Computed values

MgZnO2 (Cm) | GGA-PBE | computed minimum direct band gap: 1.879 eV; vs lab value: MgZnO2 (alloy, P63mc): band gap 4.5 eV (film)
Ge2N2O (No. 36) | GGA-PBE | computed minimum direct band gap: 2.709 eV
M'-yttrium tantalate, (100) biaxial strain, ε = +3% | GLLB-SC | computed minimum direct band gap: 6.938 eV; vs lab value: unstrained YTaO4 (C2/c): band gap 5.0 eV (transmittance)
Cd4S2SeTe (No. 8), (001) biaxial strain, ε = -3% | MS2 | computed minimum direct band gap: 0.651 eV
BaF2 (Pnma), on the lattice of PbF2 | GGA-PBEsol | computed minimum direct band gap: 7.085 eV; vs lab value: unstrained BaF2 (fluorite, Fm-3m): smallest direct gap 11.0 eV (single crystal, Γ15-Γ1 interband transition, above exciton peak, reflection spectra)
CsRbSc2Se4 (No. 12), ε_[001] = -1.5%, uniaxial | GGA-PBE | computed minimum direct band gap: 1.384 eV
TiSn3S4Se4 (No. 8), +3% axial strain along [100] at fixed cross-section | SCAN | computed minimum direct band gap: 0.360 eV
SrCaO2 (No. 166) | HSE06@PBE | computed minimum direct band gap: 5.397 eV
2H-gallium arsenide, ε_[11-20] = -1.5%, uniaxial | GW (G0W0 from PBE) | computed minimum direct band gap: 1.349 eV; vs lab value: unstrained GaAs (cubic, F-43m): band gap 1.4 eV (298 K)
zinc-blende indium phosphide (No. 216), (001) biaxial strain, ε = -1.2% | GW (G0W0 from LDA) | computed minimum direct band gap: 1.260 eV; vs lab value: unstrained InP (zinc-blende, F-43m): band gap 1.29 eV
rock-salt scandium nitride (No. 225), +3% axial strain along [001] at fixed cross-section | RPBE (remark: doubtful: the gap is so narrow that the bands may be crossed or inverted) | computed minimum direct band gap: 0.981 eV; vs lab value: unstrained ScN (rock-salt, Fm-3m): smallest direct gap 2.1 eV
α-germanium telluride (No. 160), ε_[11-20] = +1.5%, uniaxial | GGA-PBEsol | computed minimum direct band gap: 0.508 eV